DFT results

Formula & Space group & Case & experiment & Functional & Remark & Result \\
\hline
Al₂GaInO₆ & #146 & - & - & SevenNet-l3i5 (machine-learned potential) & - & E_form -2.31 eV atom⁻¹ \\
NbAlO₄ & #115 & - & - & HSEsol & - & computed smallest direct gap 3.543 eV \\
CuScAsCl & - & sheet & - & PBE & - & N(E) within ~0.2 eV of E_F 0.988 states/eV per atom \\
AlB2-type TaB₂ & - & - & volume = 8.90 Å³/atom (diffraction) & LDA & - & average volume per atom 8.8 Å³ per atom \\
Ga₂InAs₃ & #156 & +1.6% (10-10) biaxial strain, out-of-plane dimension fixed & - & PBEsol & - & lowest Γ-point phonon frequency excluding acoustic modes (imaginary reported as negative) 44.60 cm-1 \\
Bi₄Cd₄CaSr & #10 & +3% (001) biaxial strain, out-of-plane dimension fixed & - & PBEsol & - & average nearest-neighbor distance 3.056 Å; minimum first-shell coordination distance d_min of Bi 2.973 Å; longest center-to-vertex distance in the Bi coordination polyhedron 3.473 Å \\
AgLaOS & #156 & applied [1-100]–[0001] shear of +6.75% & - & PBE & - & energy difference ΔE with respect to the unstrained lattice 2.903 meV atom⁻¹; shear component of the stress tensor 0.615 GPa \\
SnSi7 & Pm & +1.5% biaxial strain in the (100) plane & - & AM05 & - & lowest Γ-point phonon frequency excluding acoustic modes (imaginary reported as negative) -34.51 cm-1 \\
CoNi3GeSi3 & Pm & -2.4% biaxial strain in the (001) plane & - & MACE-MPA-0 (machine-learned potential) & - & energy difference ΔE with respect to the unstrained lattice 12.00 meV atom⁻¹; ⟨σ_∥⟩ (tension positive) -6.664 GPa \\
Mo6PbS8 & R-3 & +1.2% biaxial strain in the (0001) plane & unstrained Mo6PbS8 (R-3): volume = 18.63 Å³/atom (diffraction) & GFN1-xTB (tight binding) & - & average volume per atom 20.2 Å³ per atom \\
Ga₃InSb₄ & #156 & - & - & MACE-MPA-0 (machine-learned potential) & - & average volume per atom 31.3 Å³ per atom \\
NiPS3 & C2/m & +1.5% biaxial strain in the (001) plane, other dimensions held & unstrained NiPS3 (monoclinic layered honeycomb, C2/m): ordered moment = 1.05 μB (for Ni, quoted from earlier experiment) & LDA+U & - & largest single-site spin moment (m_max) 1.514 μ_B \\
Ta₂O₅ & #139 & - & Ta2O5 (Pmmm): volume = 12.73 Å³/atom (diffraction) & PBE & - & average volume per atom 19.1 Å³ per atom \\
Nb₂TaC₃ & #71 & (001) biaxial strain, ε = +2% & - & LDA & - & average volume per atom 11.1 Å³ per atom \\
CaK₂C₂O₆ & #166 & - & - & PBEsol & doubtful & hole conductivity effective mass (directional harmonic mean) 2.189 m₀ \\
Ba2ZrPbO6 & Fm-3m & - & - & optB88-vdW & - & E_form -2.94 eV atom⁻¹ \\